DFT results

HSE06@PBE gives the (001) surface of monoclinic ZrO2 (P21/c) (5.2 Å film) a calculated band gap of 5.91 eV. When bulk ZrO2 (P21/c) is measured, the band gap is 5.5 eV. r2SCAN predicts that monoclinic Bi$_{2}$O$_{3}$ has a calculated band gap of 2.68 eV. As measured, it has a band gap of 2.8 eV (α, monoclinic). WC predicts that fcc Cu has a calculated band gap of 0.00 eV. Experiment gives it a band gap of 0 eV (a metal, no gap). PBEsol+D3 gives GaAl$_{3}$As$_{4}$ (Cm) a calculated band gap of 1.12 eV. When Ga0.25Al0.75As (alloy, F-43m) is measured, the band gap is 2.0 eV (300 K, indirect, Schottky barrier photoresponse). TPSS gives galena (PbS) (Fm-3m) a calculated band gap of 0.46 eV. In the lab, PbS (Fm-3m) shows a band gap of 0.41 eV (powder, diffuse reflectance). HSE06@PBE gives W$_{4}$TeS$_{3}$Se$_{4}$ (Pm) a calculated band gap of 1.36 eV. PBE0@PBE predicts that a thin film exposing the (0001) face of SiO$_{2}$ (about 9 Å thick, with S for the outermost O) has a calculated band gap of 4.90 eV. r2SCAN predicts that the (111) surface of diamond cubic Si (Fd-3m) (9.4 Å film, hydrogen-capped) has a calculated band gap of 1.34 eV. In experiments on bulk Si (adamantine, Fd-3m), the band gap is 1.12 eV (300 K). rVV10 gives CdPbO2 (P4mm) (remark: doubtful: the gap is so narrow that the bands may be crossed or inverted) a calculated band gap of 0.04 eV. HSE06@PBE gives the (100) face of PdSr$_{2}$O$_{3}$ (Immm) (3.6 Å film) a calculated band gap of 1.81 eV. r2SCAN gives the (110) face of TiHf$_{3}$C$_{2}$N$_{2}$ (P4mm) (4.5 Å film) a calculated band gap of 0.00 eV. HSE06 gives C40 CrSi$_{2}$ (P6$_{2}$22) a calculated band gap of 1.40 eV. Measurements on it find a band gap of 0.4 eV (hexagonal C40, quoted from earlier experiments). PBEsol gives the (100) surface of Li2BaGa2 (I4/mmm) (9.9 Å film) a calculated band gap of 0.00 eV. HSE06@PBE predicts that the (10-11) surface of alpha-Al2O3 (R-3c) (4.0 Å film) has a calculated band gap of 5.16 eV. Experimentally, bulk Al2O3 (α, R-3c) has a band gap of 8.7 eV (single crystal). r2SCAN predicts that the (100) face of SnTiSr$_{2}$O$_{6}$ (P4/mbm) (8.5 Å film) has a calculated band gap of 2.78 eV. PBE0@PBE predicts that the (110) surface of rock-salt SrSe (Fm-3m) (6.6 Å film) has a calculated band gap of 2.68 eV. In experiments on bulk SrSe (Fm-3m), the band gap is 3.81 eV (single crystal, optical spectra).